With HSE06@PBE, we obtain for WZ gallium monoarsenide a theoretical band gap of 1.30 eV. Experimentally, GaAs (phase not stated) has a band gap of 1.43 eV (near room temperature).

Calculations on titanium [Fm-3m] with DFT (PBE) yield a theoretical band gap of 0.00 eV. Experiment gives Ti (P63/mmc) a band gap of 0 eV (a metal, no gap).

Calculations on a slab model of the (11-20) surface of CaAl2Si2 (≈8 Å thick, Ca → Sr substitution at the outermost Ca sites) with hybrid DFT (HSE06) yield a theoretical band gap of 0.70 eV.

Calculations on a 2D sheet of GaTeCl [Pnnm] (N = 3 layers) with PBE0@PBE yield a theoretical band gap of 3.63 eV.

With DFT (PBEsol), we obtain for a (010)-oriented surface of monoclinic hafnium(IV) oxide (slab thickness = 5.2 Å) a theoretical band gap of 2.00 eV. When bulk HfO2 (monoclinic, P21/c) is measured, the band gap is 5.7 eV.

With PBE0@PBE, we obtain for the (11-20) surface of MgZnO2 [R-3m] (6.0 Å film) a theoretical band gap of 3.51 eV. As measured, MgZnO2 (alloy, P63mc) has a band gap of 4.5 eV (film).

With WC, we obtain for a slab model of the (100) surface of TaMoGe2Si2 (about 8 Å thick, orientation given in the ordered crystal's axes, with palladium in place of the outermost germanium) a theoretical band gap of 0.00 eV.

With DFT (PBEsol), we obtain for a slab model of the (110) surface of RuIr (film thickness ~8 Å, {100}-oriented with respect to the parent cubic axes, Ge in place of the outermost Ir) a theoretical band gap of 0.00 eV.

With PBEsol+D3, we obtain for the (0001) surface of trigonal Te [P3121] (7.9 Å film) a theoretical band gap of 0.00 eV. Experimentally, bulk Te (hexagonal, P3121) has a band gap of 0.34 eV.

Calculations on the (11-20) surface of Al3P2As [P3m1] (5.9 Å film) with HSE06@PBE yield a theoretical band gap of 1.01 eV.

With PBEsol+U, we obtain for Na4MoWO8 [F-43m] a theoretical band gap of 4.77 eV.

With DFT (PBEsol), we obtain for a (10-10)-oriented surface of In6As3SbP2 [P31m] (slab thickness = 6.4 Å) a theoretical band gap of 0.93 eV.

Calculations on a (11-20)-oriented surface of Al4PAs2Sb [R3m] (slab thickness = 10.2 Å) with HSEsol yield a theoretical band gap of 1.07 eV.

Calculations on a (10-10)-oriented surface of VTaC2 [R-3m] (slab thickness = 4.4 Å) with DFT (PBE) yield a theoretical band gap of 0.00 eV.

Calculations on AlInGa2As4 [Pm] with hybrid DFT (HSE06) yield a theoretical band gap of 1.07 eV.

With hybrid DFT (HSE06), we obtain for InAlSb2 [Cm] a theoretical band gap of 1.38 eV.